| compound | symmetry | case | theory | remark | volume [Å³ per atom] | experimental value |
|---|---|---|---|---|---|---|
| vacancy-ordered double perovskite cesium hafnium iodide | - | (110) biaxial strain, ε = +1% | PBEsol | - | 43 | unstrained Cs2HfI6 (Fm-3m): volume = 43.46 Å³/atom (diffraction) |
| CoPd2Si6 | P-3m1 | - | SevenNet-l3i5 (machine-learned potential) | doubtful: it relaxed to a cell whose proportions differ from the given one's by over 8% | 15 | - |
| cubic double perovskite Ba₂BiTaO₆ | - | +1% axial strain in the [001] direction | PBE | - | 16 | - |
| FeCoB₂ (iron cobalt boride) | Amm2 | -2% axial strain in the [100] direction | SevenNet-0 (machine-learned potential) | - | 8 | - |
| intermetallic LuMnFe₁₁ | Imm2 | - | PBE | - | 13 | - |
| YRu2Ge2 | I4/mmm | - | PET-OMat-S (machine-learned potential) | - | 18 | volume = 17.56 Å³/atom (diffraction) |
| WMo₃N₄ (tungsten molybdenum nitride) | P6₃mc | pressurized to 2.5 GPa | r2SCAN | - | 10 | - |
| Cr₃FeSi₄ (chromium iron silicide) | R3 | (0001) biaxial strain, ε = +3.6% | PBE | - | 12 | - |
| Sn₂Sc₂SeTe₄ | Cm | - | PET-MAD-S 1.6 (machine-learned potential) | - | 31 | - |
| Ge2In2O5 | P-3m1 | - | rVV10 | - | 14 | - |
| Ag₆SbBi | P6̄m2 | - | PBE | - | 22 | - |
| C15 ZrMo2 | Fd-3m | - | PBEsol | - | 18 | volume = 17.92 Å³/atom (diffraction) |
| In3Al2As4P | R3m | - | MACE-MPA-0 (machine-learned potential) | - | 26 | - |
| titanium disulfide (TiS₂) | P3̄m1 | - | LDA | - | 17 | volume = 18.96 Å³/atom (diffraction) |
| Ni₄GeSi₃ | Pm | (001) biaxial strain, ε = -0.8% | MACE-MPA-0 (machine-learned potential) | - | 12 | - |
| rock-salt titanium carbide | Fm3̄m | - | LDA | - | 10 | volume = 10.13 Å³/atom (diffraction) |
| Sr₂TiRuO₆ (strontium titanium ruthenium oxide) | I4/m | - | PBE | - | 12 | - |
| WPt3Si4 | Pm | - | r2SCAN | - | 15 | - |
| GST124 (GeSb₂Te₄) | I4̄m2 | pressurized to 1 GPa | LDA | - | 30 | - |
| Ga₂Al₂SbAs₃ | Amm2 | - | PBEsol | - | 24 | - |
| MgPbS₂ (magnesium lead sulfide) | P4̄m2 | - | PBEsol | - | 28 | - |
| HgZn2S3 | P3m1 | +1% biaxial strain in the (0001) plane | r2SCAN | - | 22 | - |
| Sr2TiNbO6 | P4/mmm | +1% biaxial strain in the (001) plane | PBEsol | - | 13 | - |
| W5Mo2 | I4/mmm | - | PBE | - | 16 | - |
| NbW | I41/amd | -3% biaxial strain in the (110) plane | SevenNet-l3i5 (machine-learned potential) | - | 17 | - |
| In₃GaS₄ (indium gallium sulfide) | Cmmm | - | PBEsol | - | 21 | - |
| Sn₅Ge₃ (tin germanide) | P4̄3m | (001) biaxial strain, ε = -1.2% | GFN1-xTB (tight binding) | - | 29 | - |
| intermetallic AgCuNiSn | F4̄3m | - | PBE | - | 16 | - |
| intermetallic AlPd₆Au | P4/mmm | - | SevenNet-0 (machine-learned potential) | - | 16 | - |
| B33 CuZr | - | - | r2SCAN | - | 17 | - |
| TaWSe₄ (tantalum tungsten selenide) | Pmmn | -1% axial strain in the [001] direction | PBE+D3(BJ) | - | 20 | - |
| In5Sb4Bi | R3m | +1.6% biaxial strain in the (0001) plane | PBE+D3(BJ) | - | 37 | - |